Simulation summary

Compound & Symmetry & Case & Method & Remark & Result & lab value \\
\hline
C26H18N4Ni & #36 & at 6 GPa & r2SCAN+rVV10 & - & calculated direct band gap 1.172 eV & - \\
MgCdS2 & #31 & - & HSE06 & - & mass density 3.467 g cm⁻³; average distance from each atom to its closest neighbor 2.471 Å & - \\
AgReO4 & I41cd & - & MACE-MPA-0+D3(BJ) (machine-learned potential) & - & volume 17.7 Å³ per atom & AgReO4 (I41/a): volume 14.18 Å³/atom (297 K, diffraction) \\
Y4STe5 & #12 & - & r2SCAN & - & density of states within about 0.2 eV of the Fermi energy 0.089 states/eV per atom & - \\
Cu4ZnAl & #12 & - & PBEsol & - & formation energy from the elements -0.14 eV/atom & - \\
CrWN2 & #8 & biaxial ε_∥ = -2.25%, (001) plane & PBEsol & - & magnetic moment per atom 0.00 μ_B/atom & - \\
NbWMoSe6 & Cm & at 3 GPa & r2SCAN & - & density of states within about 0.2 eV of the Fermi energy 0.378 states/eV per atom & - \\
Y2SnTe4 & Cm & at 1.5 GPa & r2SCAN & - & directionally averaged hole effective mass (harmonic mean) 0.725 mₑ & - \\
C28H22O2S4 & P21/c & at 1 GPa & HSE06+D3(BJ) & doubtful: the cell isn't fully relaxed & calculated direct band gap 1.913 eV; directionally averaged hole effective mass (harmonic mean) 1.290 mₑ & - \\
MgLa3N & Pmmm & -3% biaxial strain in the (010) plane & PBEsol+D3(BJ) & - & density of states within about 0.2 eV of the Fermi energy 1.049 states/eV per atom & - \\
Sr2In & P-62m & - & HSE12 & without LO-TO splitting & top zone-centre optical mode 121 cm⁻¹ & - \\
Cs2Cd2PBi & P4mm & - & r2SCAN & doubtful: the gap is so narrow that the bands may be crossed or inverted & calculated direct band gap 0.092 eV & - \\